Simulation summary

compound	space group	system	observed	theory	remark	result
Ge3N4 (trigermanium tetranitride)	P31c	Al-for-Ge substitution (site 2 of 2), 1 in 12	-	r2SCAN	doubtful	net spin moment of the cell 0.500 μB; largest spin moment on one atom 0.178 μB
tetragonal LaC2	I4/mmm	(110) surface, 14.0 Å film	-	LDA	-	work function 2.78 eV
Sc3InN4	R-3m	O substituting for N (next to 3 In and 3 Sc), 1 in 16	-	PBEsol	-	lattice constant a 3.195 Å; lattice constant c 31.13 Å; mean distance from the doped site to its 6 nearest neighbours 2.311 Å; change in volume per atom -0.144 %
Mg2SnSiN4	Pc	-	-	r2SCAN	-	volume 12.2 Å³/atom
ZrRuSi	P-62m	-	a = 6.684, c = 3.672 Å	PBE	-	lattice constant a 6.709 Å; lattice constant c 3.702 Å; density 7.608 g/cm³; mean distance to the nearest neighbour 2.587 Å; mean distance from Ru to its 12 nearest neighbours 2.823 Å
C6Nb3Ta2V	C2/m	-	-	r2SCAN	-	calculated band gap 0.00 eV
α-quartz germanium(IV) oxide(0001) surface	P3221	7.6 Å film	-	r2SCAN	-	electron affinity 5.20 eV
Hf3N4Nb	Pm-3m	S-for-N substitution (next to 6 Hf), 1 in 16	-	PBE	-	density of states within about 0.4 eV of the Fermi level 0.382 states/eV per atom
MoNbSe4	P-6m2	Cr substituting for Mo, 1 in 4	-	rev-vdW-DF2	doubtful	density of states within about 0.4 eV of the Fermi level 0.412 states/eV per atom
2H-SnS2	P-3m1	Bi substituting for Sn, under -2.4% of biaxial strain in the (0001) plane, 1 in 9	-	PBE+D3(BJ)	-	lattice constant a 3.579 Å; lattice constant c 5.927 Å; mean distance from the doped site to its 6 nearest neighbours 2.679 Å; change in volume per atom 0.473 %
BiCuS2	Pnma	-	band gap = 1.65 eV	HSEsol	-	calculated band gap 1.23 eV
GeO4Sn2Zn	Pm	nanosheet, 2 layers	-	HSE06@PBE	doubtful	ionization energy 4.45 eV
FePd (iron palladium)	R-3m	-	-	PBEsol	-	lattice constant a 2.676 Å; lattice constant c 12.87 Å; density 10.12 g/cm³; mean distance to the nearest neighbour 2.644 Å; shortest distance between two atoms 2.644 Å
SnGePCl	Pmn21	sheet, 1 layer	-	r²SCAN+rVV10	-	ionization energy 5.76 eV
N3Ti2Zr	I4/mmm	neutral vacant N site (next to 5 Ti and 1 Zr), 30-atom cell	-	r²SCAN+SOC	-	density of states within about 0.4 eV of the Fermi level 0.426 states/eV per atom
CoCu2	C2/m	(110) surface, 9.4 Å film	-	r2SCAN	-	net moment 0.63 μB/atom
ordered Ta0.5Nb0.5Se4(110) surface	P422	16.7 Å film	-	r²SCAN+D3(BJ)-ATM	-	calculated band gap 0.00 eV
B3NP2	Cmcm	nanosheet, 1 layer	-	r2SCAN	-	electron affinity 3.35 eV
AlSb (aluminium antimonide)	F-43m	(110) face, 10.9 Å film	ionisation energy = 5.22 eV ((110) face)	RPBE+D3	-	ionization energy 4.59 eV
F4Na2Pd	P21/c	-	-	vdW-DF-C09	-	volume 13.8 Å³/atom
AuCuHf2Zr2(100) surface	C2/m	16.9 Å film	-	PBE	doubtful: it includes the strain energy of another functional's geometry	surface energy 2.30 J/m2
Bi2TiMoO8	C2	neutral Bi vacancy (site 2 of 2), 24-atom cell, from the pure elements	-	LDA	doubtful: it includes the strain energy of another functional's geometry	defect formation energy 6.65 eV
PbSSnTe(11-20) surface	R3m	6.5 Å film	-	PBE	-	calculated smallest direct gap 0.468 eV
AgIO4(110) surface	I-42m	7.4 Å film	-	PBE	-	surface energy 0.06 J/m2